Calculations on a neutral P vacancy (VP) (site 3 of 4) in monoclinic Al3 As2 In3 P4 [#8] (periodic cell with 36 atoms) with DFT-PBE (remark: doubtful) yield a net spin magnetization integrated over the cell of 0.001 μ_B and a largest atomic spin magnetic moment of 0.000 μ_B.
Calculations on Zn substituting for In in PtIn2 [Fm-3m] (1 in 16) with PET-OMAD-S (machine-learned potential) yield a substitutional energy of 0.5 eV.
With DFT-r2SCAN, we obtain for a Co-for-Mn substitution (CoMn) (site 2 of 2) in orthorhombic Ag1 Mn3 N1 [#21] (substitution level 1/18) (remark: doubtful) an electronic DOS in a window of about ±0.4 eV centered on the Fermi energy of 0.457 states/eV per atom, a spin polarization around the Fermi energy of -1.84 %, a net spin magnetization integrated over the cell of 3.977 μ_B and a largest atomic spin magnetic moment of 3.092 μ_B.
With DFT-PBE, we obtain for a Ge-for-B substitution (GeB) in calcite-type ScBO3 (substitution level 1/8) a unit-cell parameter a of 4.855 angstrom, a unit cell dimension c of 15.48 angstrom, an avg. dopant–NN distance (3 neighbors) of 1.814 angstrom and a volume change per atom of 2.298 %.
Calculations on orthorhombic Hf1 N1 Zr1 [#65] with DFT-PBE yield a calculated bandgap of 0.0 eV.
With revPBE, we obtain for the (001) surface of Sc2TaNbO8 [Immm] (10.3 Å film) (remark: doubtful: it includes the strain energy of another functional's geometry) a γ_surf of 0.4 J/m².
With DFT-PBE, we obtain for a La-for-Sr substitution (LaSr) in monoclinic Hf1 O6 Ru1 Sr2 [#12] (substitution level 1/8) a substitutional energy of -1.3 eV.
With PET-MAD-S 1.6 (machine-learned potential), we obtain for a (10-10) slab of trigonal Ir1 Ru1 [#164] (film thickness 9.4 Å) a γ_surf of 2.8 J/m².
With PET-OMat-S+D3(BJ) (machine-learned potential), we obtain for monoclinic ordered In0.6Al0.2Ga0.2As [#8] a cell volume per atom of 26 Å³/atom.
Calculations on cubic Co1 Ru3 Si8 [#221] with DFT (LDA) yield a mass density of 5.812 g/cc, a mean NN distance of 2.308 angstrom, a unit-cell parameter a of 5.514 angstrom, a mean nearest-neighbour (NN) distance of cobalt for a coordination number of 8 of 2.267 angstrom and a mean nearest-neighbour (NN) distance of ruthenium for a coordination number of 8 of 2.430 angstrom.
With DFT-PBE, we obtain for orthorhombic Mo1 O9 W2 [#65] (remark: doubtful: the gap is so narrow that the bands may be inverted) a reciprocal of the direction-averaged inverse hole effective mass of 1.937 m₀.
With DFT (LDA), we obtain for beta-ZrSi [#63] an electronic DOS in a window of about ±0.4 eV centered on the Fermi energy of 0.335 states/eV per atom.
With DFT-PBE, we obtain for the (100) surface of Ge2Si [C2/m] (6.0 Å film, hydrogen-capped) an electron affinity χ of 3.1 eV.
Calculations on trigonal Al3 As2 Sb1 [#156] with DFT-HSE06 yield a calculated smallest valence-to-conduction band gap at the same k-point of 1.506 eV.
With PET-OMat-S (machine-learned potential), we obtain for a neutral V vacancy in V2HfSi [Fm-3m] (32-atom cell, from the pure elements) an E_form of 0.3 eV.
Calculations on a neutral Ru vacancy in KBa3Ru2O9 [P63/mmc] (30-atom cell, from the pure elements) with DFT (LDA) (remark: doubtful: it includes the strain energy of another functional's geometry) yield an E_form of 8.3 eV.
With RPBE, we obtain for a neutral Si vacancy (VSi) in tetragonal Hf2 Si1 [#140] (24-atom host supercell, Si-rich regime) (remark: doubtful: it includes the strain energy of another functional's geometry) an E_form of 3.2 eV.
Calculations on a Sc-for-Zr substitution (ScZr) in triclinic ordered Hf0.5Zr0.5N [#2] (substitution level 1/8) with DFT-r2SCAN yield an electronic DOS in a window of about ±0.4 eV centered on the Fermi energy of 0.291 states/eV per atom.
With DFT-PBEsol, we obtain for a (100) slab of orthorhombic Se1 Ti1 [#62] (film thickness 12.8 Å) a mean NN distance of 2.537 angstrom, a film thickness (nucleus to nucleus) of 12.49 angstrom and a min. internuclear distance of 2.500 angstrom.
Calculations on a (11-20) slab of trigonal In2 N1 P1 [#156] (film thickness 7.8 Å) with DFT-HSE06 yield a calculated smallest valence-to-conduction band gap at the same k-point of 1.237 eV.
With DFT-r2SCAN, we obtain for chalcopyrite AgGaTe2 a cell volume per atom of 31 Å³/atom. Experiment gives it a volume of 29.51 Å³/atom (diffraction).
With DFT-PBEsol, we obtain for monoclinic Nb1 Si4 W1 [#11] a cell volume per atom of 14 Å³/atom.
Calculations on a (110) slab of zircon-type ScAsO4 [#141] (film thickness 7.2 Å) with DFT-PBE yield a mean NN distance of 1.794 angstrom, a film thickness (nucleus to nucleus) of 6.762 angstrom and a min. internuclear distance of 1.712 angstrom.
Calculations on a Ta-for-Nb substitution (TaNb) in hexagonal Nb1 S2 Se2 W1 [#187] (substitution level 1/4) with PBE+D3(BJ) yield a substitutional energy of 0.2 eV.
Calculations on a (11-20) slab of trigonal Au1 Cu1 In1 Sb1 [#156] (film thickness 4.3 Å) with DFT-PBE yield an electron work function of 4.4 eV.
With DFT-PBEsol, we obtain for W6Mo [C2/m] a Debye temperature derived from elastic moduli of 384.8 K.
Calculations on a (010) slab of monoclinic In1 N6 Sc5 [#12] (film thickness 14.5 Å) with DFT-PBE yield an electron affinity χ of 3.1 eV.
Calculations on monoclinic ordered SnS1.5Se0.5 [#8] with HSE06@PBE yield a calculated bandgap of 1.7 eV.
Calculations on a (110) slab of Cd1 Hf1 (~9 Å thick ({100} of the parent cubic lattice)) with DFT-PBEsol yield an electronic DOS in a window of about ±0.2 eV centered on the Fermi energy of 0.791 states/eV per atom.
Calculations on a sheet of Cu2WS2Se2 [Cmm2] (1 layer) with optB88-vdW (remark: doubtful: it includes the strain energy of another functional's geometry) yield a heat of formation of -0.3 eV atom⁻¹.
With GFN1-xTB (tight binding), we obtain for rhombohedral C3 Ge2 Si5 [#160] an electronic DOS in a window of about ±0.4 eV centered on the Fermi energy of 0.128 states/eV per atom.
Calculations on a 2D sheet of trigonal S1 Se1 Ti1 [#156] (4-layer) with PBE+D3(BJ) yield a cleavage energy E_cl of 0.6 J/m².